| crystal | space group | theory | remark | result | experiment |
|---|---|---|---|---|---|
| CsMnSbS3 | Cmcm | r2SCAN+rVV10 | - | formation energy -0.9 eV/atom | - |
| Sc2RhZn3 | R-3m | r2SCAN meta-GGA | - | volume 16 Å³/atom | - |
| LaAgSi | P63/mmc | r2SCAN meta-GGA | - | interband ε2 (0.5 eV) 3.2; interband ε2 (0.75 eV) 7.1; interband ε2 (1 eV) 30; interband ε2 (1.25 eV) 35; interband ε2 (1.5 eV) 25; interband ε2 (2 eV) 14 | - |
| FeRh3Zn2 | P4/mmm | r2SCAN meta-GGA | - | absorption of a small sphere in water (400 to 700 nm) 13 μm²/μm³; absorption of a small sphere in water (700 to 1350 nm) 5.3 μm²/μm³ | - |
| FrMnF4·2H2O | C2/c | r2SCAN+U | - | nearest neighbours (O–H) 0.98 Å; nearest neighbours (H–F) 1.66 Å; nearest neighbours (Mn–F) 1.86 Å; nearest neighbours (Fr–F) 3.11 Å | - |
| Ba2Pt3InGa4 | P-4m2 | r2SCAN meta-GGA | - | mean Bader basin volume (Ba) 24.6 Å³; mean Bader basin volume (Pt) 27.0 Å³; mean Bader basin volume (In) 22.2 Å³; mean Bader basin volume (Ga) 16.8 Å³ | - |
| Zr6In5Al | Immm | r2SCAN meta-GGA | - | elastic constant (C11) 150 GPa; elastic constant (C12) 73.7 GPa; elastic constant (C13) 83.5 GPa; elastic constant (C22) 157 GPa; elastic constant (C23) 72.8 GPa; elastic constant (C33) 151 GPa | - |
| UNi4Al | F-43m | r2SCAN meta-GGA | metallic, and in good metals electrons carry most of the heat | bulk over shear modulus 2.47; longitudinal sound speed 5.09 km/s; transverse sound speed 2.61 km/s; mean sound speed 2.92 km/s; Debye temperature 367 K; minimum lattice thermal conductivity 1.0 W/(m K) | - |
| CaIrP | P213 | r2SCAN meta-GGA | - | unscreened plasma energy of free electrons 2.67 eV; lowest plasmon 16.16 eV; sunlight absorbed by an opaque piece 49 %; daylight through a 10 nm film 22 %; mean interband ε2 from 800 to 2500 nm 24 | - |
| Sr4Pd2Bi5 | P2/m | r2SCAN+rVV10 | - | formation energy -0.8 eV/atom | - |
| LaPt3Sn | I4mm | r2SCAN meta-GGA | - | states at the Fermi level 0.47 per eV per atom | - |
| Pt4CuZn5 | P4/mmm | r2SCAN meta-GGA | - | volume 14 Å³/atom | - |
| Sr6Se5 | C2/m | r2SCAN meta-GGA | - | r2SCAN gap without the coupling 0.43 eV | - |
| La2NiSb2 | P63/mmc | HSE06 hybrid DFT | - | calculated band gap 0.0 eV | - |
| Sc2MgHfRh4 | R-3m | r2SCAN meta-GGA | - | electrons per atom (filled shells, Sc 3d) 1.8; band centre from the Fermi level (filled shells, Sc 3d) -2.78 eV; electrons per atom (filled shells, Hf 5d) 2.8; band centre from the Fermi level (filled shells, Hf 5d) -3.29 eV; electrons per atom (filled shells, Rh 4d) 8.5; band centre from the Fermi level (filled shells, Rh 4d) -3.00 eV | - |
| Zr3Cu4Si6 | I4/mmm | r2SCAN meta-GGA | - | permittivity at 633 nm (ε1) 0.33; permittivity at 633 nm (ε2) 24 | - |
| potassium selenide | Pnma | r2SCAN+rVV10 | - | volume 33 Å³/atom | K2Se (Fm-3m): volume 37.69 Å³/atom (diffraction) |
| NaPdAlF6 | P-31c | HSE06 hybrid DFT | - | calculated band gap 4.2 eV | - |
| Fe3PtP8 | P2/m | r2SCAN meta-GGA | - | states at Fermi level with spin-orbit coupling 0.14 per eV per atom; cohesive energy with spin-orbit coupling 4.27 eV/atom | - |
| Hg5SeS4 | P3m1 | r2SCAN+rVV10 | - | mean Bader charge (Hg) 0.56 e; mean Bader charge (Se) -0.44 e; mean Bader charge (S) -0.59 e | - |
| Ag3Au4Al2 | C2/m | r2SCAN meta-GGA | - | colour CIELAB (L*) 87; colour CIELAB (a*) 1; colour CIELAB (b*) 5; colour CIELAB (C*) 5 | - |
| LaUO2(CN2) | Cm | r2SCAN shifted to the HSE06 gap | - | refractive index at long wavelengths 2.45; electronic permittivity 5.99; refractive index at 589 nm 1.96; birefringence at long wavelengths 0.228; birefringence at 589 nm 1.495; onset of direct absorption at 1 per μm 1.57 eV | - |
| NiRhZnAl | F-43m | r2SCAN meta-GGA | - | mean Bader charge (Ni) -0.62 e; mean Bader charge (Rh) -1.65 e; mean Bader charge (Zn) 0.35 e; mean Bader charge (Al) 1.93 e | - |
| SrPdO3 | C222_1 | r2SCAN meta-GGA | - | distance to the next valence band 0.00 eV | - |